SbOI (space group P21, monoclinic) | r²SCAN | net magnetic moment μ: 0.00 μB per atom
thallium thorium selenide (TlThSe) (space group P4/nmm, tetragonal) | r²SCAN | net magnetic moment μ: 0.00 μB per atom
YCuO2 (space group P4/nmm) | r²SCAN | E_form: -2.17 eV atom⁻¹
RbZr3C2O2 (space group P63/mmc) | r²SCAN | density: 6.08 g cm⁻³ | energy relative to the most stable decomposition products: 21 meV atom⁻¹ | energy of cohesion: 6.74 eV atom⁻¹ | N(E_F): 0.11 per eV per atom
rubidium fluoride (RbF3) (space group Pnnm, orthorhombic) | r²SCAN+rVV10 | net magnetic moment μ: 0.00 μB per atom
Cs2GeSe4 (space group C2/m, monoclinic) | r²SCAN+rVV10 | E_form: -0.94 eV atom⁻¹
calcium magnesium bromide (CaMgBr4) (space group R-3m, rhombohedral) | r²SCAN+rVV10 | highest zone-centre vibrational wavenumber excluding the longitudinal-optical (LO) shift: 298 cm^-1 | dominant Raman peak position (120–400 cm⁻¹ window): 143 cm^-1 | scattering efficiency S of the strongest band at Raman shifts from 120 to 400 cm⁻¹: 160.1 10⁻⁹ per cm and steradian | Raman efficiency summed over all non-longitudinal modes between 120 and 400 cm⁻¹: 179.0 10⁻⁹ per cm and steradian | area of the dominant Raman band in the 120–400 cm⁻¹ window normalised to the whole-spectrum area: 84 %
thallium silver zirconium telluride (TlAgZrTe3) (space group Cmc21, orthorhombic) | HSE | theoretical minimum direct band gap: 0.88 eV
TbFeN2 (space group P4/mmm) | derived from VASP (r²SCAN) and from harmonic phonons (PBEsol) | C_V per unit volume at 298 K from PBEsol harmonic phonons: 2.75 MJ/(m³·K)
zinc aluminum sulfide (ZnAl2S4) (space group I-42m, tetragonal) | r²SCAN | average volume per atom: 20.7 Å³/atom; vs measured: ZnAl2S4 (Fd-3m): volume 17.88 Å³/atom (diffraction)
LaPt2Ag3 (space group P6/mmm) | r²SCAN | density: 11.86 g cm⁻³ | energy relative to the most stable decomposition products: 106 meV atom⁻¹ | energy of cohesion: 4.46 eV atom⁻¹ | N(E_F): 0.25 per eV per atom
tin selenide (SnSe) (space group Pnma, orthorhombic) | HSE06+D3 | net magnetic moment μ: 0.00 μB per atom
orthorhombic MgSiN2 | r²SCAN+rVV10 | net magnetic moment μ: 0.00 μB per atom
MoNa3O3F3 (space group R3, rhombohedral) | r²SCAN, at 0 K, by one route | spontaneous polarization: 64.3 μC/cm2; vs measured: MoNa3O3F3 (phase not stated): spontaneous polarisation 0.02 μC/cm² (ceramic, 298 K, sample of insufficiently high density)
ScRhO3 (space group R-3) | r²SCAN+rVV10 | net magnetic moment μ: 0.00 μB per atom
yttrium aluminum oxide (YAl3O6) (space group C2/m, monoclinic) | r²SCAN | average volume per atom: 10.9 Å³/atom
potassium gold oxide (KAuO2) (space group Pmmm, orthorhombic), temperature: 300 | Boltzmann equation in PET-MAD, on a structure that the potential relaxed and DFT didn't | off-diagonal share of the lattice thermal conductivity at 300 K in an MLIP-based BTE calculation: 2 % | MLIP-BTE ratio of four-phonon to total scattering for heat-conducting modes at T = 300 K: 17 % | Λ at κ_cum/κ_L = 0.5 (MLP-based phonon BTE, 300 K): 21.7 nm
Na2HgF2 (space group I4/mmm) | r²SCAN+rVV10 | density: 5.80 g cm⁻³ | energy relative to the most stable decomposition products: 124 meV atom⁻¹ | energy of cohesion: 3.22 eV atom⁻¹ | N(E_F): 0.05 per eV per atom
lanthanum actinium fluoride (LaAcF6) (space group Pm-3, cubic) | r²SCAN | theoretical bandgap: 5.38 eV
YMg2Ru2 intermetallic (space group I4/mmm, tetragonal), wavelength: 633, thickness: 10 | GGA-PBEsol | average 700–1350 nm optical absorption per particle volume for a small spherical nanoparticle in water: 5.0 μm² per μm³ | mean interband contribution to Im ε between 800 and 2500 nm: 39.8
europium tungsten boride (EuWB4) (space group Cmmm, orthorhombic) | DFT-LDA | inverse absorption coefficient α⁻¹ at 30.4 nm from time-dependent density functional theory: 19.0 nm | inverse absorption coefficient α⁻¹ at 58.4 nm from time-dependent density functional theory: 9.7 nm | reflectance at a wavelength of 30.4 nm from time-dependent density functional theory: 1.3 % | reflectance at a wavelength of 58.4 nm from time-dependent density functional theory: 14.2 %
ThRhIn5 (space group P4/mmm) | phonons alone in PBEsol, at 300 K | electronic mean free path ℓ at T = 300 K: 8.7 nm
potassium barium bismuth hydride (KBa3Bi2H) (space group Imm2, orthorhombic) | r²SCAN | average volume per atom: 37.7 Å³/atom
KInCl4 (space group Pnna) | HSE | theoretical minimum direct band gap: 5.17 eV